1. Mn4 Ta5 W1 [#123]: SevenNet-l3i5 (machine-learned potential) c44 32.77 GPa, ν_VRH 0.433, longitudinal wave velocity of the polycrystalline aggregate 4.623 km s⁻¹, aggregate shear-wave velocity VS 1.587 km s⁻¹, Debye temperature (elastic) 217.2 K
2. Ag2 Co1 Ni1 [#187]: EAM (force field) c44 33.68 GPa, ν_VRH 0.363, longitudinal wave velocity of the polycrystalline aggregate 4.430 km s⁻¹, aggregate shear-wave velocity VS 2.056 km s⁻¹, Debye temperature (elastic) 283.3 K
3. Ta2Sn [P63/mmc]: SevenNet-0 (machine-learned potential) c44 7.57 GPa, ν_VRH 0.441
4. Y2Mn3CoGa4 [P-4m2]: PET-OMat-S (machine-learned potential) (remark: not the ground state) c44 47.40 GPa, ν_VRH 0.331
5. Al2 N5 Sc2 Y1 [#160]: SevenNet-0 (machine-learned potential) c44 101.7 GPa, ν_VRH 0.348, longitudinal wave velocity of the polycrystalline aggregate 8.453 km s⁻¹, aggregate shear-wave velocity VS 4.079 km s⁻¹, Debye temperature (elastic) 614.5 K
6. Al1 Ba5 Ga5 [#187]: PET-OMAD-S (machine-learned potential) c44 14.39 GPa, ν_VRH 0.239, longitudinal wave velocity of the polycrystalline aggregate 3.064 km s⁻¹, aggregate shear-wave velocity VS 1.795 km s⁻¹, Debye temperature (elastic) 191.2 K
7. Cu1 Fe2 Pd9 [#123]: PET-OMat-S (machine-learned potential) c44 86.74 GPa, ν_VRH 0.325, longitudinal wave velocity of the polycrystalline aggregate 4.567 km s⁻¹, aggregate shear-wave velocity VS 2.325 km s⁻¹, Debye temperature (elastic) 317.1 K
8. Ni1 Pt9 Ta2 [#123]: r2SCAN (remark: doubtful) c44 128.5 GPa, ν_VRH 0.321, longitudinal wave velocity of the polycrystalline aggregate 4.468 km s⁻¹, aggregate shear-wave velocity VS 2.295 km s⁻¹, Debye temperature (elastic) 308.6 K
9. Al1 Ga1 In3 N5 [#160], constrained to the ScIn3AlN5 lattice: SevenNet-0 (machine-learned potential) c44 51.03 GPa, ν_VRH 0.274, longitudinal wave velocity of the polycrystalline aggregate 5.765 km s⁻¹, aggregate shear-wave velocity VS 3.216 km s⁻¹, Debye temperature (elastic) 435.1 K
10. O2 Ti1 [#136], constrained to the SnO2 lattice: MACE-MPA-0 (machine-learned potential) c44 66.51 GPa, ν_VRH 0.200, longitudinal wave velocity of the polycrystalline aggregate 6.955 km s⁻¹, aggregate shear-wave velocity VS 4.259 km s⁻¹, Debye temperature (elastic) 602.6 K [expt.: unstrained O2 Ti1 (P42/mnm): C44 = 124 GPa, Poisson's ratio = 0.276 (Hill average of measured elastic constants), longitudinal speed of sound = 9.26 km/s (Voigt-Reuss-Hill average of measured elastic constants); unstrained O2 Ti1 (rutile, P42/mnm): transverse speed of sound = 5.14 km/s (polycrystal, Hill average from single-crystal data), Debye temperature = 778.1 K (298 K, from elastic constants, Hill average of single-crystal elastic constants, resonance)]
11. Hf3Ti3CoSeS [P-6]: MACE-MPA-0 (machine-learned potential) c44 69.37 GPa, ν_VRH 0.322, longitudinal wave velocity of the polycrystalline aggregate 4.736 km s⁻¹, aggregate shear-wave velocity VS 2.425 km s⁻¹, Debye temperature (elastic) 317.7 K
12. MnPt4Ni3 [I4/mmm]: PET-OMat-S (machine-learned potential) c44 106.7 GPa, ν_VRH 0.271, longitudinal wave velocity of the polycrystalline aggregate 4.069 km s⁻¹, aggregate shear-wave velocity VS 2.280 km s⁻¹, Debye temperature (elastic) 316.7 K